Benchmark for CeCuSn (P63/mmc)

### Net moment
| source | value | notes |
|---|---|---|
| PBE | 0.317 μB/atom | calculated |
| r2SCAN | 0.347 μB/atom | calculated |
| PBEsol | 0.309 μB/atom | calculated |
| experiment | 0.3333 μB | saturation moment per atom, in a saturating field, 5 K, VSM magnetisation at 80 kOe |

### Lattice constant c
| source | value | notes |
|---|---|---|
| PBEsol | 7.571 Å | calculated |
| experiment | 7.903 Å | CaIn2 type |

### Lattice constant a
| source | value | notes |
|---|---|---|
| PBEsol | 4.515 Å | calculated |
| experiment | 4.57 Å | CaIn2 type |

### Volume
| source | value | notes |
|---|---|---|
| SevenNet-0 (machine-learned potential) | 23.3 Å³/atom | calculated |
| PBEsol | 22.27 Å³/atom | calculated |
| r2SCAN | 24.44 Å³/atom | calculated |
| experiment | 23.84 Å³/atom | diffraction |